moissanite-6H (silicon carbide), +0.5% isotropic strain within the (0001) plane
functional: SevenNet-l3i5 (machine-learned potential)
V/N: 10.6 A^3/atom
experiment: unstrained SiC (6-layer polytype, P63mc): volume 10.36 Å³/atom (diffraction)

SrRu2As2 (I4/mmm), -1% uniaxial strain along [100]
functional: SevenNet-0 (machine-learned potential)
energy difference ΔE with respect to the unstrained lattice: 0.523 meV/atom
uniaxial stress σ (positive in tension): -0.843 GPa

InGa$_4$P$_5$ (#119)
functional: HSE
calculated energy gap: 2.19 eV

Na$_4$H$_3$F (#123), shear strain of +0.75% between the [110] and [001] directions
functional: BLYP+D3(BJ)
frequency of the lowest Γ-point optical mode (negative values denote imaginary frequencies): 115.6 cm^-1

FeCoPt$_2$ (#160)
functional: GGA-PBEsol
mass per unit volume: 15.76 g/cc
⟨d$_{NN}$⟩: 2.509 angstrom
unit-cell edge length a: 2.695 angstrom
c lattice constant: 25.38 angstrom
min. NN distance for Pt: 2.614 angstrom

Ta2Mo2SeTe7 (Pm), +2.25% biaxial strain in the (001) plane
functional: rVV10
D(E) averaged from about 0.4 eV below to about 0.4 eV above E$_F$: 0.505 states/eV per atom
energy difference ΔE with respect to the unstrained lattice: 10.66 meV/atom
direction-averaged in-plane stress σ$_{ip}$ (positive for tension): 2.832 GPa

FeCoNi (#107)
functional: GGA-PBEsol
net spin moment: 1.57 μ_B/atom
experiment: Fe0.3333Co0.3333Ni0.3333 (alloy, Fm-3m): saturation moment per atom 1.7 μB (5 K, SQUID magnetometry)

Al5Co2MnPtNi (Pm), on the lattice of Fe5Co2MnPtNi
functional: GGA-PBEsol
net spin moment: 0.11 μ_B/atom

WNbO$_4$ (#65)
functional: PET-OMat-S (machine-learned potential)
remark: doubtful: it relaxed to a cell whose proportions differ from the given one's by over 8%
V/N: 12.4 A^3/atom

zincblende zinc sulfide (#216), +1% (111) biaxial strain, out-of-plane dimension fixed
functional: Stillinger-Weber (force field)
energy difference ΔE with respect to the unstrained lattice: 1.983 meV/atom
direction-averaged in-plane stress σ$_{ip}$ (positive for tension): 1.558 GPa

IrPtSi2 (Pmm2)
functional: PET-OMat-S (machine-learned potential)
V/N: 14.4 A^3/atom

rocksalt niobium carbide (#225)
functional: GGA-PBE
single-crystal elastic constant C44: 172.3 GPa
Poisson's ratio (Voigt–Reuss–Hill average): 0.221
longitudinal sound speed in the polycrystalline material: 8.674 km s⁻¹
transverse wave speed c$_T$ in a polycrystalline solid: 5.189 km s⁻¹
elastic-constant Debye temperature T$_D$: 760.0 K
experiment: C44 150 GPa (rock salt, single crystal), Poisson's ratio 0.22 (298 K), Debye temperature 790 K (calorimetric, T³ term of the low-temperature heat capacity)

Mo$_2$GeSi$_3$ (#39)
functional: GGA-PBE
V/N: 14.1 A^3/atom

AlB2As3 (Cmc21), at 16 GPa
functional: r²SCAN
V/N: 14.6 A^3/atom

MgZn$_7$O$_8$ (#160)
functional: SevenNet-l3i5+D3(BJ) (machine-learned potential)
ΔH$_f$: -1.60 eV/atom

PbMgSSe (#160)
functional: PET-OMAD-S (machine-learned potential)
V/N: 29.3 A^3/atom

Zr$_4$CoIr$_3$Sb$_4$ (#215), with the lattice vectors of Ti$_4$CoIr$_3$Sb$_4$
functional: GGA-PBEsol
remark: without LO-TO splitting
highest-frequency Γ mode without LO–TO splitting: 283 cm^-1

NbSiC2 (P3m1), +0.8% biaxial strain in the (0001) plane
functional: GGA-PBE
unit-cell edge length a: 3.248 angstrom
c lattice constant: 16.45 angstrom
mass per unit volume: 4.808 g/cc
⟨d$_{NN}$⟩: 1.975 angstrom
shortest C nearest-neighbour distance: 1.898 angstrom
maximum distance from C to its first-shell neighbors: 2.163 angstrom

LaYSc2O6 (P-3m1)
functional: GGA-PBEsol
remark: doubtful: it includes the strain energy of another functional's geometry
ΔH$_f$: -3.57 eV/atom

lithium phosphide (#191)
functional: GGA-PBEsol
static relative permittivity: 8.3

GaAlO$_3$ (#155)
functional: GGA-PBEsol
calculated smallest direct gap: 4.101 eV
experiment: GaAlO3 (alloy, R-3c): band gap 6.45 eV (film, XPS energy-loss onset)

Ta$_2$CuAl$_5$ (#123)
functional: PET-MAD-S 1.6 (machine-learned potential)
single-crystal elastic constant C44: 113.0 GPa
Poisson's ratio (Voigt–Reuss–Hill average): 0.185
longitudinal sound speed in the polycrystalline material: 6.132 km s⁻¹
transverse wave speed c$_T$ in a polycrystalline solid: 3.813 km s⁻¹
elastic-constant Debye temperature T$_D$: 504.5 K

bismuth scandate (#99)
functional: GGA-PBEsol
calculated smallest direct gap: 2.252 eV

VMo$_3$P$_4$ (#25), uniaxial strain ∥ [001]: +2%
functional: GGA-PBEsol
D(E) averaged from about 0.2 eV below to about 0.2 eV above E$_F$: 0.568 states/eV per atom

BiSbSe$_2$Te (#160), +1.5% (0001) biaxial strain, out-of-plane dimension fixed
functional: PBE+D3(BJ)
⟨d$_{NN}$⟩: 2.925 angstrom
shortest Sb nearest-neighbour distance: 2.842 angstrom
maximum distance from Sb to its first-shell neighbors: 3.161 angstrom

Ge$_4$Te$_3$Se (#221)
functional: SevenNet-0 (machine-learned potential)
ΔH$_f$: -0.12 eV/atom

In$_2$Ga$_4$NSb$_5$ (#156)
functional: GGA-PBEsol
D(E) averaged from about 0.4 eV below to about 0.4 eV above E$_F$: 0.212 states/eV per atom

HfTi3O8 (Cmmm), +3% biaxial strain in the (100) plane
functional: GFN1-xTB (tight binding)
conduction-band effective mass: 1.61 m_0

GaAlNP (#25), +1% strain along [100], no Poisson relaxation
functional: GGA-PBE
⟨d$_{NN}$⟩: 2.093 angstrom
shortest N nearest-neighbour distance: 1.988 angstrom
maximum distance from N to its first-shell neighbors: 2.098 angstrom

In$_3$Ga$_2$P$_5$ (#119)
functional: LDA
V/N: 23.0 A^3/atom

lead hafnate (#87)
functional: r²SCAN+rVV10
conduction-band effective mass: 0.39 m_0

Ge$_7$C (#12), +2.25% isotropic strain within the (001) plane
functional: GGA-PBEsol
unit-cell edge length a: 12.83 angstrom
lattice parameter b: 7.814 angstrom
c lattice constant: 9.092 angstrom
mass per unit volume: 5.278 g/cc
⟨d$_{NN}$⟩: 2.197 angstrom
shortest C nearest-neighbour distance: 2.045 angstrom